First-principles data

Formula	Symmetry	Case	lab value	Functional	Remark	Result
Cd₃Mg₂Se₂Te₃	#44	-	-	r²SCAN	-	static k value 9
CuAu-ordered AlGaAs₂	-	-	-	PET-OMat-S (machine-learned potential)	-	volume per atom 24 Å3/atom
SnNi₃	#139	-	-	HSE06	-	lowest ω_opt(Γ) (< 0 if imaginary) 164.5 cm⁻¹
ilmenite-type NaNbO3	R-3	-	NaNbO3 (Pbcm): smallest direct gap = 4.45 eV (295 K, spectroscopic ellipsometry)	HSE06	-	computed minimum direct band gap 5.639 eV
Pt2Ge2TeS	P21	at 20 GPa	-	LDA	-	volume per atom 17 Å3/atom
Zr₂N₂O	#139	-	-	SevenNet-l3i5 (machine-learned potential)	without LO-TO splitting	ω_max(Γ) 727 cm⁻¹
HgBe₂MgTe₄	#111	-	-	SCAN+rVV10	-	volume per atom 27 Å3/atom
NiAlGa	Amm2	-	-	r2SCAN+rVV10	-	formation enthalpy -0.4 eV/atom
tetragonal scheelite BiVO4	I41/a	+3% biaxial strain in the (110) plane, other dimensions held	-	rev-vdW-DF2	-	computed minimum direct band gap 2.275 eV
AlCuMg	#74	at 5 GPa	-	r2SCAN+D3(BJ)-ATM	-	density of states N(E) averaged over approximately EF ± 0.2 eV 0.196 states/eV per atom
CuNa₂CsO₂	#139	-	-	AFQMC	-	E_coh per atom 3.240 eV/atom
ZnIrHfMg	#216	on the lattice of MgTiIrZn	-	r2SCAN+rVV10	-	computed band-gap energy 0.0 eV
AuMoV₂	#123	-	-	r²SCAN	-	volume per atom 15 Å3/atom
CoMgGe	#129	+1.5% biaxial strain in the (001) plane, other dimensions held	-	optPBE-vdW	-	density of states N(E) averaged over approximately EF ± 0.2 eV 0.731 states/eV per atom; elastic strain energy 4.511 meV atom⁻¹; average in-plane stress (tensile positive) 2.911 GPa
GaInAsBi	P3m1	-	-	PBEsol	-	lowest ω_opt(Γ) (< 0 if imaginary) 18.90 cm⁻¹
Ni₂Sc₂Si	#71	-0.75% biaxial strain in the (001) plane	-	HSE12s	-	volume per atom 15 Å3/atom
Pt₁₀TaHf	#12	-3% biaxial strain in the (001) plane, other dimensions held	-	r2SCAN+D3(BJ)	-	density of states N(E) averaged over approximately EF ± 0.4 eV 0.664 states/eV per atom
CdHg2MgS4	Cm	-	-	PBEsol	-	hole effective mass (harmonic mean over directions) 0.237 m_0
Al₅AgNbTi	#123	-	-	HSE06	-	density of states N(E) averaged over approximately EF ± 0.2 eV 0.505 states/eV per atom
monoclinic SiAs	C2/m	at 1.5 GPa	SiAs (C2/m) at ambient pressure: band gap = 1.45 eV (powder, diffuse reflectance)	HSE06+D3(BJ)	-	computed minimum direct band gap 1.040 eV
FeCaSrBaO₅	#44	at 4 GPa	-	PBEsol+DMFT	-	largest persistent d-electron local moment in the paramagnet 2.370 μB; max. d-shell μ_inst 2.651 μB
PdAlSrGe₂	#119	-	-	r²SCAN	-	volume per atom 20 Å3/atom
WPtBaO₆	#149	-	-	MS1	-	volume per atom 16 Å3/atom
NbTiN₂	#141	-	-	SevenNet-l3i5 (machine-learned potential)	-	formation enthalpy -1.4 eV/atom
CoTi₂P	#38	-	-	SevenNet-0 (machine-learned potential)	without LO-TO splitting	ω_max(Γ) 340 cm⁻¹
epsilon-Ti₂N	#136	-	-	WC	-	density of states N(E) averaged over approximately EF ± 0.2 eV 0.482 states/eV per atom
Zn₄PdY	#160	-	-	MACE-MPA-0 (machine-learned potential)	doubtful: the cell is unstable against strain in DFT	elastic stiffness c44 16.03 GPa; polycrystalline Poisson's ratio ν (Hill average) 0.406; polycrystalline longitudinal sound velocity 3.748 km s⁻¹; shear sound speed (polycrystalline) 1.492 km s⁻¹; Debye temperature derived from elastic moduli 195.4 K
CuLa₂	#140	-	-	r²SCAN	doubtful: two programs disagree under PBEsol	ρ0λ along c 13.39 10⁻¹⁶ Ω m²
Ru₂TaZr	#123	-	-	r²SCAN	-	unit cell dimension a 3.156 Å; lattice parameter c 6.629 Å; D_calc 11.93 g/cc; mean NN distance 2.749 Å
MoN₂F₄	#2	-	-	r2SCAN+rVV10	-	volume per atom 16 Å3/atom
Al₄C₂SSe	#82	-	-	PET-OMAD-S (machine-learned potential)	-	bulk modulus B0 109 GPa
Sn₂MgGeO₄	#107	-	-	optB88-vdW	-	volume per atom 17 Å3/atom